First-principles data

Formula	Space group	System	Method	Remark	Result	lab value
antifluorite Li2S	Fm-3m	-	PET-OMAD-S (machine-learned potential)	-	volume 15.0 Å³/atom	volume 15.62 Å³/atom (diffraction)
TaWMo₂Se₈	Pmm2, #25	-	LDA	doubtful: it includes the strain energy of another functional's geometry	formation energy -0.71 eV/atom	-
NaVSeS	P6̄m2, #187	lattice parameters set to NaNbSeS values	GGA-PBEsol	-	computed band gap 0.00 eV	-
ordered Ba₀.₅Sr₀.₅ZrO₃	Amm2, #38	(100) biaxial strain, ε = +1.5%	GGA-PBEsol	-	electron effective mass 0.62 m_e	-
FeNiO2	P4/mmm	-	GGA-PBEsol	-	lowest optical phonon at the zone centre (negative if imaginary) -90.66 cm⁻¹	-
ordered ZnS₀.₇₅Te₀.₂₅	Cm, #8	(001) biaxial strain, ε = -2%	SevenNet-0 (machine-learned potential)	-	energy relative to the unstrained cell 4.778 meV/atom; mean in-plane stress, positive in tension -1.720 GPa	-
Ba₂HfVO₆	P4/mmm, #123	lattice parameters set to Ba₂TiVO₆ values	GGA-PBE	-	mean distance to the nearest neighbour 2.126 Å; mean distance from the Hf site to its 6 nearest neighbours 2.040 Å	-
MnPdTe2	P-3m1	-	GGA-PBE	-	magnetic moment 0.87 μB/atom	-
SnSTe	P21/m	+3% biaxial strain in the (010) plane	r2SCAN+D3(BJ)-ATM	-	density of states within about 0.2 eV of the Fermi level 0.236 states/eV per atom	-
BaSrZrSnO₆	F4̄3m, #216	-	LAK	doubtful	hole mass (harmonic mean over directions) 1.263 m_e	-
Bi₃SbTe₆	R3m, #160	(0001) biaxial strain, ε = -0.5%	GFN1-xTB (tight binding)	-	volume 30.1 Å³/atom	-
Al2Ga2N3As	Cm	-	LDA	-	volume 13.1 Å³/atom	-
LiAuPbAl	F4̄3m, #216	-	PET-OMat-S (machine-learned potential)	-	lowest optical phonon at the zone centre (negative if imaginary) 46.60 cm⁻¹	-
aluminium tantalate	Cmmm, #65	-	WC	-	lowest optical phonon at the zone centre (negative if imaginary) 102.5 cm⁻¹	-
pyrochlore In₂Mn₂O₇	-	AFM, alternating (001) planes	LDA+U	-	volume 10.3 Å³/atom	-
ferruccite (NaBF4)	Cmcm	-	PBE0@PBE	-	computed band gap 10.81 eV	-
InSbTe₃	Cc, #9	-	GGA-PBE	-	mean distance from the In site to its 6 nearest neighbours 3.282 Å	-
NbPF	Cmmm, #65	[010] axis strained uniaxially by -1.2%	PET-MAD-S 1.6 (machine-learned potential)	-	energy relative to the unstrained cell 2.120 meV/atom; uniaxial stress, positive in tension -3.536 GPa	-
murashkoite (iron monophosphide)	-	(010) biaxial strain, ε = +1%	vdW-DF-C09	-	magnetic moment 0.00 μB/atom	-
SnSi3O8	P-4m2	-	SevenNet-0 (machine-learned potential)	without LO-TO splitting	highest zone-center phonon 1171 cm-1	-
A15 Cr₃Pt	-	starting from the P42/mmc structure	rVV10	-	formation energy 0.03 eV/atom	-
Na₂H₆SnSe₆	-	isolated sheet	PBE+D3(BJ)	-	hole mass (harmonic mean over directions) 1.810 m_e	-
tin(IV) sulfide	-	isolated sheet	LDA	-	computed band gap 1.47 eV	-
ordered Mg₀.₅Cd₀.₅Te₀.₇₅Se₀.₂₅	C2, #5	(001) biaxial strain, ε = -1.5%	GGA-PBEsol	-	computed band gap 1.35 eV	-
KSrCO₃F	P6̄m2, #187	+1.5% uniaxial deformation along [0001], cell otherwise fixed	GGA-PBEsol	without LO-TO splitting	highest zone-center phonon 1428 cm-1	-
InGaNAs	R3m	-	PBE+D3(BJ)	-	volume 19.1 Å³/atom	-
TiTaC₂	R3m, #160	(0001) biaxial strain, ε = +1%	GGA-PBE	-	strain normal to the (0001) plane -0.942 %	-
CoNi₃GeSi₃	Pm, #6	(010) biaxial strain, ε = +2%	GFN1-xTB (tight binding)	doubtful: it relaxed to a cell whose proportions differ from the given one's by over 8%	volume 13.4 Å³/atom	-
CuIn₂Sn₂	C2/c, #15	-	GGA-PBE	-	computed band gap 0.00 eV	-
ordered SnZr₀.₅Ti₀.₅O₃	P4/mmm, #123	-	SevenNet-l3i5 (machine-learned potential)	-	lowest optical phonon at the zone centre (negative if imaginary) -300.0 cm⁻¹	-
chalcopyrite silver indium diselenide	-	-	GGA-PBEsol	-	formation energy -0.37 eV/atom	formation enthalpy -241.8 kJ/mol, or -0.6265 eV/atom
IrPtGe₂	Pmn2₁, #31	-	GGA-PBEsol	-	volume 15.7 Å³/atom	-